ordered In1.5Al0.5O3 (R3) was studied in BLYP, where its calculated E_g^dir equals 2.084 eV.
Within SCAN, PtNiSi3 (P3m1) is found to have a near-Fermi-level density of states (DOS, window half-width ≈ 0.2 eV) of 0.404 states/eV per atom.
Within rSCAN, NbSi2C3 (Imm2) is found to have a near-Fermi-level density of states (DOS, window half-width ≈ 0.2 eV) of 0.408 states/eV per atom.
NbCrFe (Cm) was studied in PBE, where its magnetic moment per atom equals 0.00 Bohr magnetons per atom.
Within AM05, ordered Mg0.5Zn0.5Se (Fd-3m) is found to have a direction-averaged hole mass m_h (harmonic mean) of 0.530 mₑ and an energy per atom referenced to the R-3m atomic arrangement of -0.007 meV per atom.
ordered W0.5Mo0.5O3 (Fm-3m) (ε_biax = -1.2% in the (001) plane) was studied in PBEsol (remark: doubtful: the gap is so narrow that the bands may be inverted), where its electron effective mass equals 0.21 mₑ.
Within PBEsol, silver sulphide (Pn-3m) is found to have a ν_VRH of 0.495, a longitudinal sound speed in the polycrystalline material of 3.199 km s⁻¹, a polycrystalline transverse sound velocity of 0.328 km s⁻¹ and an elastic-constant Debye temperature T_D of 38.10 K. Experimentally, Ag2S (α, monoclinic, P21/c) has a Debye temperature of 70 K.
A sheet of AlIn4GaTe3Se3 was studied in r2SCAN, where its direction-averaged hole mass m_h (harmonic mean) equals 2.730 mₑ.
SrGeTeO6 (P312) was studied in r2SCAN, where its formation energy from the elements equals -2.03 eV per atom.
Within PET-OMAD-S (machine-learned potential), SnGe2Si3N8 (Pm) (remark: without LO-TO splitting) is found to have a top zone-centre optical mode of 950 1/cm.
Within PET-MAD-S 1.6 (machine-learned potential), Cs3TiF7 (P4/mbm) is found to have a formation energy from the elements of -3.46 eV per atom.
FeSi (Pm-3m) was studied in PBE (remark: doubtful: it includes the strain energy of another functional's geometry), where its relative energy vs. the P213 polymorph equals 25.34 meV per atom.
Within PBE, zinc blende aluminum phosphide (under uniaxial strain of +1.5% in the [001] direction) is found to have a wavenumber of the lowest-lying optical phonon at the Brillouin zone centre (negative if imaginary) of 422.9 1/cm, a mean electronic dielectric constant ε_∞ of 8.158, a mean long-wavelength refractive index of 2.856 and a refractive index difference n_e − n_o of 0.019. As measured, unstrained AlP (cubic, F-43m) has an electronic permittivity of 7.4. As measured, unstrained AlP (zincblende, F-43m) has a refractive index of 3 (300 K).
Within HSE06@PBE, Pb2HfZrO6 (R3m) is found to have a calculated E_g of 4.50 eV.
silicon (C2/m) was studied in PET-MAD-S 1.6 (machine-learned potential), where its mean atomic volume equals 21.0 Å³ per atom. Experimentally, Si (Fd-3m) has a volume of 20.02 Å³/atom (298 K, diffraction).
Within PBEsol, YInAl2O6 (P-3m1) (in the ScInAl2O6 lattice) is found to have a wavenumber of the lowest-lying optical phonon at the Brillouin zone centre (negative if imaginary) of 101.4 1/cm, a mean electronic dielectric constant ε_∞ of 3.867, a mean long-wavelength refractive index of 1.966 and a refractive index difference n_e − n_o of -0.053.